Simulation summary

[SG4] NbAuLi (#67), at 12 gigapascals: density of states within about 0.2 eV of the Fermi level = 0.515 states/eV per atom
[r2SCAN] Sc3S2 (#166) (remark: without LO-TO splitting): highest zone-center phonon frequency = 334 cm-1
[HISS] AlNb2W3 (P4/mmm): elastic constant C33 = 461.5 GPa, elastic constant C44 = 65.24 GPa, Poisson's ratio (Hill average) = 0.335, longitudinal speed of sound in a polycrystal = 5.320 km/s, transverse speed of sound in a polycrystal = 2.652 km/s, elastic Debye temperature = 349.8 K
[HISS] Zr2MoAu (Fm-3m): volume = 18.9 Å³/atom
[MS1] Ba2BiNbO6 (R-3), +1% biaxial strain in the (0001) plane: theoretical band gap = 2.35 eV; vs expt.: Ba2BiNbO6 (double perovskite, R-3): band gap = 2.8 eV (film, 300 K, UV-vis-NIR absorption)
[PBEsol] LiLuAg2P2 (#164): shear modulus (Hill average) = 37.80 GPa, Young's modulus (Hill average) = 99.70 GPa, elastic constant C11 = 184.1 GPa, elastic constant C12 = 75.37 GPa, elastic constant C13 = 47.93 GPa, elastic constant C33 = 133.0 GPa
[SevenNet-0 (machine-learned potential)] Ta4CN (C2/m): shear modulus (Hill average) = 82.32 GPa, Young's modulus (Hill average) = 222.7 GPa, Poisson's ratio (Hill average) = 0.353, longitudinal speed of sound in a polycrystal = 4.922 km/s, transverse speed of sound in a polycrystal = 2.346 km/s, elastic Debye temperature = 327.0 K
[r2SCAN] InVO4 (#63) (remark: without LO-TO splitting): highest zone-center phonon frequency = 943 cm-1; vs expt.: highest zone-centre phonon = 918 cm⁻¹ (Raman)
[PBEsol] CsRb2CeCl6 (#146): elastic constant C44 = 5.33 GPa, largest spin moment on one atom = 0.975 μB, Poisson's ratio (Hill average) = 0.359, longitudinal speed of sound in a polycrystal = 2.623 km/s, transverse speed of sound in a polycrystal = 1.231 km/s, elastic Debye temperature = 122.3 K
[r2SCAN+D3(BJ)-ATM] ordered InP0.4As0.6 (#119): formation energy = -0.37 eV/atom
[PBEsol] MgSrAu2Zn2 (#164) (remark: without LO-TO splitting): highest zone-center phonon frequency = 224 cm-1
[PBEsol] davemaoite (CaSiO3) (#221): static dielectric constant = 21.0; vs expt.: CaSiO3 (wollastonite, P-1): static permittivity = 6.17 (293 K)
[HISS] Cu3AsS4 (#215): volume = 18.2 Å³/atom; vs expt.: Cu3AsS4 (Pmn21): volume = 18.46 Å³/atom (diffraction)
[PBEsol] LiAu2Si (#225) (remark: without LO-TO splitting): highest zone-center phonon frequency = 365 cm-1
[LDA] SnSeTe (#164) (remark: doubtful): density of states within about 0.2 eV of the Fermi level = 0.601 states/eV per atom
[LDA] SnGeSSe (#31): theoretical band gap = 0.86 eV